Computed values

Crystal	Symmetry	System	Method	Volume [Å³/atom]	experiment
ScRhAu2	P4/mmm	-	PET-OMat-S (machine-learned potential)	16.9	-
CoIr$_{4}$	I4/m, tetragonal	-	SCAN+rVV10	13.0	-
Ti$_{2}$SiN	P6$_{3}$/mmc, hexagonal	-	DFT (LDA)	11.8	-
NiAs-type PdTe	-	-	rev-vdW-DF2	22.4	volume = 21.17 Å³/atom (diffraction)
GaMoO4F	P4/nmm	at 8 GPa	SevenNet-0 (machine-learned potential)	12.7	-
AgYBaSe$_{3}$	Cmcm, orthorhombic	-	DFT (r2SCAN)	27.2	volume = 26.36 Å³/atom (diffraction)
ordered Ga$_{0.2}$Al$_{0.8}$N	I$\bar{4}$, tetragonal	-	DFT (r2SCAN)	10.6	-
Mn	Fm$\bar{3}$m, cubic	-	LAK	10.8	Mn (I-43m): volume = 12.21 Å³/atom (298 K, diffraction)
Mg$_{4}$K$_{2}$Cs$_{2}$SbAs$_{3}$	I4mm, tetragonal	-0.75% biaxial strain parallel to (001)	optB88-vdW	30.3	-
Ta$_{2}$Zr$_{2}$SiGe	Imma, orthorhombic	-	PET-OMAD-S (machine-learned potential)	18.0	-
LaAgMg3In2	P-4m2	-	DFT (PBEsol)	24.4	-
Ag2CO3	P21/m	at 4 GPa	DFT (r2SCAN)	11.7	Ag2CO3 (P21/m) at ambient pressure: volume = 12.57 Å³/atom (diffraction)